Computed values

NbTi2Te6 (C2/m), sheet, 2 layers by LDA → mean density of states in a window of roughly ±0.2 eV centred on EF 0.631 states/eV per atom
Ta2Ir5RuSi4 (I4/mmm) by MACE-MPA-0 (machine-learned potential) → bulk modulus 314 GPa
TiRuSi (Pnma), silicon-site antimony, x_Sb = 25% by LDA → mean density of states in a window of roughly ±0.4 eV centred on EF 0.634 states/eV per atom
alpha-cristobalite GeO2, germanium-site cadmium, x_Cd = 6.25% by PBEsol → computed maximum bandgap in the neighbourhood of the Fermi energy 2.766 eV, computed electronic gap between occupied and empty levels 0.179 eV [expt.: undoped GeO2 (rutile, P42/mnm): band gap 4.68 eV (10 K, optical absorption)]